Compound	Symmetry	System	Functional	Heat of formation [eV/atom]	experimental value
ThSi	Pnma	on the r2SCAN structure	RPA	-0.73	formation enthalpy = -128 kJ/mol (orthorhombic, 298 K)
Th3Si2	P4/mbm	-	HSE	-0.80	formation enthalpy = -279.6 kJ/mol (298 K)
Fe3Al2Si4	Cmcm	-	MS2	-0.25	-
Cs3Nb2AsSe11	Cc	-	B3LYP	-0.89	-
K3SmGa3B12S12I	P6322	-	r²SCANh	-0.96	-
Cs2NaBiCl6	Fm-3m	-	BEEF-vdW	-1.80	-
barium nickel fluoride (BaNiF4)	Cmc21	-	PBE+D3	-2.83	-
rock-salt hafnium nitride	-	-	BLYP	-1.57	formation enthalpy = -88.2 kcal/mol (B1, 298 K)
orthorhombic calcium chloride	Pnnm	-	vdW-DF2	-2.77	formation enthalpy = -796 kJ/mol (CaCl2 type)
hexagonal Pd2Ge	P-62m	-	BEEF-vdW, with its ensemble's spread	-0.49	-
Zn3In2S6	P3m1	-	r²SCAN	-0.81	-
Bi6Cu3S10I	Pnma	-	PBE0	-0.36	-
Sm-211 (BaSm2CuO5)	-	-	revPBE+D3	-2.60	-
L12 NbRh3	-	-	B3LYP	-0.70	-
Na2Ga2GeS6	Fdd2	-	PBE+D3	-0.85	-
Li2PbGeS4	I-42m	-	GGA-PBE	-0.82	-
filled skutterudite LaRu4Sb12	-	-	r²SCAN0	-0.57	-
Tl2Hg3Te4	C2/c	-	r²SCAN	-0.26	-
Sc5Sn3	P63/mcm	-	PET-OMat (a learned potential that was trained on PBE), at its own relaxed structure and not DFT's	-0.69	-
YCu	Pm-3m	-	HSEsol	-0.22	formation enthalpy = -39 kJ/mol
K3GdF6	P21/c	-	optB86b-vdW	-3.43	-
B1 manganese(II) oxide	-	-	PBE0	-1.91	formation enthalpy = -384.9 kJ/mol (298 K, nonstoichiometric compound)
tetragonal thallium indium diselenide	I4/mcm	-	vdW-DF3-opt2	-0.51	-
D022 VNi3	I4/mmm	-	RPBE	-0.23	-
ErSi2	P6/mmm	-	SCAN	-0.46	-
calcium zinc oxysulfide (CaZnOS)	P63mc	-	r²SCAN	-2.10	-
orthorhombic barium bromide	Pnma	-	r²SCAN-L	-2.45	formation enthalpy = -757.2 kJ/mol (quoted from a thermochemical compilation)
Rb2CuCl4	Cmce	-	r²SCAN+U+rVV10	-1.64	-
C15 LuRh2	Fd-3m	-	AM05	-0.71	-
alamosite (lead metasilicate)	-	-	optB88-vdW	-2.34	formation enthalpy = -273.83 kcal/mol (alamosite)
zirconium nickel tin half-Heusler	-	-	revPBE+D3	-0.71	-
spessartine (Mn3Al2Si3O12)	-	-	HSEsol	-2.81	formation enthalpy = -5695 kJ/mol (polycrystal)